Simulation summary

When cubic selenium (space group Pm-3m, #221) is calculated with vdW-DF2, the incompressibility is 53 GPa. Measurements on Se (P3121) find a bulk modulus of 7.9 GPa (298 K, isothermal, crystalline).
When RbMgCuTe2 (space group I-4m2) is calculated with AM05, the incompressibility is 22 GPa.
When rhombohedral Pb2HgBa4 (space group R-3m, #166) (fixed Sr4HgPb2 cell) is calculated with r²SCAN, the Voigt–Reuss–Hill shear modulus is 14.63 GPa, the polycrystalline Young's modulus (Hill) is 39.08 GPa, the stiffness matrix element C11 is 61.97 GPa, the stiffness matrix element C12 is 33.13 GPa and the stiffness matrix element C13 is 26.50 GPa.
We ran TM on tetragonal MoWNbTa (space group P4/nmm, #129) (remark: doubtful: it includes the strain energy of another functional's geometry) and found that its energy relative to the ordered P4mm structure is 0.975 meV atom⁻¹.
We ran HSE on monoclinic VMgS2 (space group C2/m, #12) and found that its atomic volume is 16.9 A^3/atom.
We ran DFT-LDA on hexagonal Cr2Ta (space group P6_3/mmc, #194) and found that its near-Fermi-level density of states (DOS, window half-width ≈ 0.4 eV) is 1.061 states/eV per atom.
We ran HSE12s on cubic AlAgNiTi (space group F-43m, #216) (remark: without LO-TO splitting) and found that its highest-frequency Γ mode without LO–TO splitting is 335 1/cm.
When triclinic C12H11Cl3CoN6 (space group P-1, #2) (at 1 gigapascals) is calculated with HSE06+D3(BJ), the maximum site-projected spin moment is 2.625 μB.
When monoclinic LiPtBa4 (space group C2/m, #12) is calculated with HSE, the near-Fermi-level density of states (DOS, window half-width ≈ 0.2 eV) is 0.692 states/eV per atom.
When orthorhombic Mo3Al (space group Immm, #71) is calculated with EAM (force field), the lowest optical-branch frequency at the BZ center (negative for an imaginary mode) is 137.1 1/cm.
When tetragonal strontium lanthanum gallate (space group I4mm, #107) (fixed SrLaAlO4 cell) is calculated with r²SCAN, the calculated electronic band gap is 3.64 eV.
We ran GGA-PBEsol on Ir2Ni (space group Cmcm) and found that its incompressibility is 334 GPa.
When Mn6GaGe (space group P4/mmm) is calculated with r²SCAN, the atomic volume is 13.3 A^3/atom.
We ran r²SCAN on orthorhombic Pt7Fe2 (space group Fmmm, #69) and found that its lowest optical-branch frequency at the BZ center (negative for an imaginary mode) is 81.30 1/cm.
We ran vdW-DF3-opt1 on rhombohedral PbBaCl (space group R-3m, #166) and found that its Voigt–Reuss–Hill shear modulus is 14.62 GPa, its polycrystalline Young's modulus (Hill) is 38.38 GPa, its stiffness matrix element C11 is 54.64 GPa, its stiffness matrix element C12 is 30.51 GPa, its stiffness matrix element C13 is 23.28 GPa and its stiffness matrix element C33 is 46.64 GPa.
When orthorhombic In6AgZnAu4Y4Ca2 (space group Imm2, #44) is calculated with HSE, the calculated electronic band gap is 0.00 eV.
When orthorhombic CoZrGe (space group Pnma, #62) (+2% [010] uniaxial strain, lateral dimensions fixed) is calculated with HISS, the near-Fermi-level density of states (DOS, window half-width ≈ 0.4 eV) is 0.446 states/eV per atom.
When cubic InLiCs2Cl6 (space group Fm-3m, #225) is calculated with r²SCAN, the calculated electronic band gap is 3.54 eV.
When tetragonal Mo2LaSi2C (space group P4/mmm, #123) is calculated with MACE-MPA-0 (machine-learned potential), the incompressibility is 176 GPa.
When UAs (space group P63/mmc) (started as NiAs type) is calculated with r²SCAN (remark: doubtful: the cell isn't fully relaxed), the formation energy from the elements is -0.90 eV per atom. Experiment gives UAs (Fm-3m) a formation enthalpy of -234.3 kJ/mol (298.15 K, National Bureau of Standards selected thermochemical value).
We ran r²SCAN-L on orthorhombic ZnNi4Pt (space group Cmmm, #65) (spin-paired calculation) (remark: doubtful: it includes the strain energy of another functional's geometry) and found that its energy with respect to the ferromagnetically initialized state is 32.20 meV per Ni atom.
When orthorhombic Ru5Mo (space group Cmmm, #65) (at 1.5 gigapascals) is calculated with revTPSS, the atomic volume is 13.7 A^3/atom.
When tetragonal In3Y6O2 (space group I4/mmm, #139) (+2.4% (001) biaxial strain, out-of-plane dimension fixed) is calculated with MACE-MPA-0 (machine-learned potential), the strain-induced change in total energy is 11.67 meV atom⁻¹ and the average in-plane stress (tensile positive) is 3.064 GPa.
When AuCd-type PtMo is calculated with MEAM (force field), the atomic volume is 14.8 A^3/atom.
We ran LAK on Sr3V2O8 (space group R-3m) (+2% biaxial strain in the (10-10) plane) and found that its calculated min. direct gap is 4.468 eV. In the lab, unstrained Sr3V2O8 (R-3m) shows an optical gap of 3.75 eV (powder, diffuse reflectance edge).
We ran N12 on hexagonal Ti5Ge3C (space group P6_3/mcm, #193) and found that its near-Fermi-level density of states (DOS, window half-width ≈ 0.4 eV) is 0.615 states/eV per atom.
When tetragonal PbTa8 (space group I4/mmm, #139) is calculated with vdW-DF-cx, the calculated electronic band gap is 0.00 eV.
We ran EAM (force field) on hexagonal Al3Ti4 (space group P6/mmm, #191) (remark: doubtful: it relaxed to a cell whose proportions differ from the given one's by over 8%) and found that its atomic volume is 16.8 A^3/atom.
When orthorhombic ordered SrSn0.75Si0.25 (space group Pmm2, #25) (under uniaxial strain of -3% in the [001] direction) is calculated with DFT-LDA, the atomic volume is 30.5 A^3/atom.
When tetragonal Ba2SH2 (space group I4/mmm, #139) is calculated with HSE, the atomic volume is 22.7 A^3/atom.
We ran rigid-ion Morse (force field) on cubic SnSr6O8 (space group Fm-3m, #225) and found that its lowest optical-branch frequency at the BZ center (negative for an imaginary mode) is 77.52 1/cm.
When tetragonal Mn2Pd5Sb (space group I4/mmm, #139) is calculated with GGA-PBEsol (remark: not the ground state), the magnetic moment is 1.07 μ_B/atom.